{"formula": "rhombohedral Mg2Zn5S7", "sg": "R3m, rhombohedral", "xc": "HSE", "computed minimum direct energy gap [eV]": 3.443, "direction-averaged hole mass mh (harmonic mean) [m₀]": 0.599}
{"formula": "hexagonal nitrogen", "sg": "P6_3/mmc, hexagonal", "xc": "CHGNet 0.3.0+D3(BJ) (machine-learned potential)", "volume per atom [Å^3/atom]": 21.5}
{"formula": "BaAlGeH", "sg": "P3m1", "case": "+0.5% uniaxial strain along [0001]", "xc": "GGA-PBEsol", "lattice constant a [Å]": 4.325, "c lattice constant [Å]": 5.115, "theoretical density [g cm⁻³]": 4.769, "average nearest-neighbor distance [Å]": 2.148, "minimum distance from Ge to its nearest neighbors [Å]": 2.535, "maximum first-shell Ge–neighbour separation r_max [Å]": 2.535, "observed": "unstrained BaAlGeH (P3m1): a = 4.345, c = 5.216 Å (300 K, diffraction)"}
{"formula": "monoclinic ZrTa5B6", "sg": "C2/m, monoclinic", "case": "(001) biaxial strain, ε = +1%", "xc": "r²SCAN", "lattice constant a [Å]": 10.98, "lattice constant b [Å]": 3.307, "c lattice constant [Å]": 9.254, "theoretical density [g cm⁻³]": 11.64, "average nearest-neighbor distance [Å]": 2.297, "minimum distance from Ta to its nearest neighbors [Å]": 2.267}
{"formula": "trigonal NdAlSi2", "sg": "P-3m1, trigonal", "case": "(0001) plane strained biaxially by +2.4%, remaining dimensions unchanged", "xc": "GGA-PBEsol", "magnetic moment [μB/atom]": 0.85}
{"formula": "orthorhombic C12H8O4S4", "sg": "C222_1, orthorhombic", "case": "(001) biaxial strain, ε = +1.2%", "xc": "HSE06+D3(BJ)", "computed minimum direct energy gap [eV]": 2.624}
{"formula": "tetragonal Ag6PNbS8", "sg": "P-4m2, tetragonal", "xc": "GGA-PBEsol", "E_f [eV/atom]": -0.28}
{"formula": "CrCoPt2", "sg": "P4/mmm", "case": "+4.5% biaxial strain in the (001) plane", "xc": "r²SCAN+SOC", "magnetic moment [μB/atom]": 1.34}